| Crystal | Space group | Case | Functional | Remark | Atomic volume [Å^3/atom] | experimental value |
|---|---|---|---|---|---|---|
| Pt5RuGe2Si | Pm, #6 | - | DFT-PBE | - | 15 | - |
| RuCoSi4 | R-3m, #166 | - | DFT-PBE | - | 14 | - |
| La3Ti2AlO9 | P4/mmm | - | PET-MAD-S 1.6 (machine-learned potential) | - | 12 | - |
| zinc-blende AlP | - | - | GFN1-xTB (tight binding) | - | 22 | - |
| Au5Sn | R32 | -0.75% biaxial strain in the (0001) plane | DFT-PBEsol | doubtful: the k-mesh, or the interpolation on it, may be too coarse | 18 | unstrained Au5Sn (R32): volume 17.88 Å³/atom (diffraction) |
| ZrSSe | P3m1, #156 | - | r²SCAN+rVV10 | - | 24 | - |
| Ge3SiO8 | Immm | - | DFT-PBE | - | 9 | - |
| Ba3Al3SiGe2 | R32 | +3% biaxial strain in the (0001) plane | DFT-PBE | - | 30 | - |
| CaMgNH | I41md, #109 | biaxially strained by -0.75% in the (100) plane | PET-OMAD-S+D3(BJ) (machine-learned potential) | - | 12 | - |
| InPtZn | Imma, #74 | - | DFT-PBEsol | - | 17 | - |
| AuTe2I | Pmma, #51 | - | SCAN | - | 31 | volume 30.24 Å³/atom (diffraction) |
| Ca2As | I4/mmm, #139 | - | PET-MAD-S 1.6 (machine-learned potential) | - | 27 | - |
| In2AlP2Sb | P3m1, #156 | - | DFT-PBEsol | - | 26 | - |
| Al2NP | R3m, #160 | biaxially strained by -0.75% in the (0001) plane | revPBE | - | 15 | - |
| In3NiSn | Cm | - | DFT-PBE | - | 24 | - |
| alpha-Sn | Fd-3m | - | CHGNet 0.3.0 (machine-learned potential) | - | 37 | volume 34.19 Å³/atom (diffraction) |
| W3S8 | Cmmm, #65 | - | DFT-PBE | - | 21 | - |
| Pt3Ni5Si8 | Cm, #8 | - | PET-OMat-S (machine-learned potential) | - | 13 | - |
| InGaAlP3 | Cm, #8 | - | SevenNet-0 (machine-learned potential) | - | 23 | - |
| HfNbNO3 | P21, #4 | - | DFT-PBEsol | - | 11 | - |
| PbZrO3 | Amm2, #38 | biaxially strained by -2.4% in the (001) plane | PET-MAD-S 1.6 (machine-learned potential) | - | 14 | unstrained PbZrO3 (Amm2): volume 14.36 Å³/atom (diffraction) |
| NbSnS2Se2 | P2/m | -1.6% biaxial strain in the (100) plane | DFT (LDA) | - | 22 | - |
| SbNbTe4 | Imma, #74 | - | DFT-PBEsol | - | 31 | - |
| Ru4N | Pm-3m | - | DFT-PBE | - | 13 | - |
| SrCu2As2 | P-3m1 | - | DFT-r2SCAN | - | 21 | - |
| GeZr2O6 | C222, #21 | - | DFT-PBE | - | 23 | - |
| Ba2EuSi6 | P-3m1 | - | DFT-PBEsol | - | 23 | - |
| Ga5Al5C6As2 | P3m1 | +0.5% biaxial strain in the (0001) plane | DFT-PBEsol | - | 14 | - |
| rock-salt HgTe | - | - | r²SCAN+D3(BJ) | - | 28 | HgTe (F-43m): volume 33.50 Å³/atom (diffraction) |
| In2ClBr | Amm2 | - | PET-MAD-S 1.6 (machine-learned potential) | - | 31 | - |
| BiGaO3 | R3c, #161 | biaxially strained by -2.25% in the (0001) plane | DFT-PBEsol | - | 12 | - |
| zinc-blende SiGe | F-43m | - | DFT-PBEsol | - | 22 | - |